First-principles data

When tetragonal zirconium monosulfide [P4/nmm] ((110) in-plane biaxial strain of +3%) is calculated with GFN1-xTB (tight binding), the mean atomic volume is 20.9 Å³ per atom. Experimentally, unstrained ZrS (P4/nmm) has a volume of 19.88 Å³/atom (diffraction). When CuCr2S4 [I41/amd] (+1% biaxial strain in the (001) plane) is calculated with SevenNet-0 (machine-learned potential), the mean atomic volume is 17.2 Å³ per atom. In experiments on unstrained CuCr2S4 (Fd-3m), the volume is 16.88 Å³/atom (diffraction). When fluorite-type iron disilicide is calculated with MACE-MPA-0 (machine-learned potential), the mean atomic volume is 13.1 Å³ per atom. Measurements on FeSi2 (P4/mmm) find a volume of 12.47 Å³/atom (diffraction). We ran r²SCAN on NiAgIn2 [P21/m] and found that its mean atomic volume is 18.4 Å³ per atom. When monoclinic BaBiO3 [C2/m] is calculated with HSE06, the mean atomic volume is 16.4 Å³ per atom. As measured, it has a volume of 16.35 Å³/atom (diffraction). When triclinic MnCuO₂ [P1̄] is calculated with PET-OMat-S (machine-learned potential), the mean atomic volume is 12.1 Å³ per atom. In the lab, MnCuO2 (C2/m) shows a volume of 11.38 Å³/atom (diffraction). When orthorhombic AlGa₆N₃Sb₄ [Imm2] is calculated with r²SCAN, the mean atomic volume is 20.2 Å³ per atom. We ran BEEF-vdW on cubic Cu₅Ti [F4̄3m] and found that its mean atomic volume is 13.3 Å³ per atom. When orthorhombic IrMo₃Ta₄ [Pmmm] is calculated with OFR2, the mean atomic volume is 16.3 Å³ per atom. We ran non-SCC DFTB (tight binding) on orthorhombic silica [P2₁2₁2₁] ((001) in-plane biaxial strain of +0.5%) and found that its mean atomic volume is 13.7 Å³ per atom. In experiments on unstrained SiO2 (P212121), the volume is 15.57 Å³/atom (diffraction). We ran GAM on tetragonal iron antimonate [I4₁md] and found that its mean atomic volume is 11.4 Å³ per atom. When triclinic GaHgBr₄ [P1̄] is calculated with HSE06+D3, the mean atomic volume is 33.9 Å³ per atom. When trigonal PtBaTeS₆ [P3̄1c] is calculated with MS0, the mean atomic volume is 26.6 Å³ per atom. When rhombohedral Ni₂PdCo₅ [R3m] is calculated with PBEsol, the mean atomic volume is 11.1 Å³ per atom. When orthorhombic SnSSe [Ima2] (Ima2 site ordering, fraction of unlike pairs = 71%) is calculated with rVV10, the mean atomic volume is 31.2 Å³ per atom. When hexagonal Al₃Ga₂PdZn₃ [P6̄2m] is calculated with r²SCAN, the mean atomic volume is 15.8 Å³ per atom. We ran MACE-MPA-0 (machine-learned potential) on orthorhombic ordered BaLaSb₀.₇₅As₀.₂₅ [Amm2] and found that its mean atomic volume is 37.0 Å³ per atom. When monoclinic Li₃AsSSe₃ [Cm] is calculated with PBEsol, the mean atomic volume is 22.4 Å³ per atom. We ran r2SCAN+D3(BJ) on trigonal ZnSnTe₂ [P3m1] and found that its mean atomic volume is 33.0 Å³ per atom. We ran LDA on tetragonal iron monophosphide [I4/mmm] and found that its mean atomic volume is 12.0 Å³ per atom. In experiments on FeP (Pna21), the volume is 11.65 Å³/atom (diffraction). We ran SevenNet-0 (machine-learned potential) on tetragonal Cr₄ScC₄ [I4/m] (external pressure of 6 GPa) and found that its mean atomic volume is 9.8 Å³ per atom. When trigonal Cr₄Mo₂V₃ [P3̄m1] (external pressure of 20 GPa) is calculated with PBEsol, the mean atomic volume is 11.8 Å³ per atom. We ran SevenNet-l3i5 (machine-learned potential) on perovskite-type Mn₄C (+2.4% uniaxial deformation along [001]) and found that its mean atomic volume is 11.0 Å³ per atom. We ran r²SCAN on CaAg6Ge2 [P4/mmm] (+1% biaxial strain in the (001) plane) and found that its mean atomic volume is 19.2 Å³ per atom.